Computed values

formula  space group  theory  remark  calculated bandgap energy [eV]  measured
ZnSnF6 (zinc hexafluorostannate)  R-3  DFT-HSE06  -  6.37  -
CoBeF6  R-3  DFT-r2SCAN  -  0.73  -
NaPaKr2Cl6  Fm-3m  r2SCAN+rVV10  -  2.88  -
TiBa3S5  Pnma  DFT-HSE06  -  2.73  -
In2Sr3As4  C2/c  evGW0  -  1.54  -
GeI2 (germanium diiodide)  Pnma  DFT-HSE06  -  2.36  GeI2 (P-3m1): band gap 2.59 eV (optical measurement)
SrSiTeO6  P312  DFT-HSE06  -  5.42  -
Y5Ir3  P63/mcm  r2SCAN+rVV10  -  0.00  -
NaMoO3F  P21/m  DFT-r2SCAN  -  3.66  -
HgBi2Te2Se2  R-3m  optB88-vdW  -  0.18  -
Zn2GeO4 (zinc germanate)  I-42m  DFT-r2SCAN  -  2.65  Zn2GeO4 (R-3): band gap 4.4 eV (powder, diffuse reflectance)
CuSm3GeS7  P6_3  DFT-HSE06  4f levels left out  2.65  band gap 2.29 eV (hexagonal, approximate)
wurtzite-stannite Cu2CdGeS4  Pmn21  DFT-HSE06  -  1.67  band gap 2.04 eV (powder, external quantum efficiency edge)
ZrI2  Pmn21  DFT-HSE06  -  0.67  band gap 0.1 eV (β (WTe2 type), approximate, electrical)
NOF3 (nitrogen oxide trifluoride)  P-3m1  DFT-HSE06  -  7.40  -
SbOF (antimony(III) oxyfluoride)  P4_1  r2SCAN+rVV10  -  3.93  -
double perovskite lanthanum magnesium titanate  -  DFT-HSE06  -  3.33  -
ordered Mg0.5Hg0.5Se  I-42d  DFT-HSE06  -  1.65  -
K2Hg3Sn2F12  C2/m  DFT-HSE06  -  3.31  -
GaInSrTe4  I222  DFT-HSE06  -  1.23  -
TiK2Si4O11  I4  DFT-HSE06  -  5.74  -
ZnTbSbO  P4/nmm  DFT-HSE06  4f levels left out  0.82  -
CsSb4O6I  P6/mmm  rev-vdW-DF2  -  2.37  -
CsCl-type PdMg  -  DFT-r2SCAN  -  0.00  -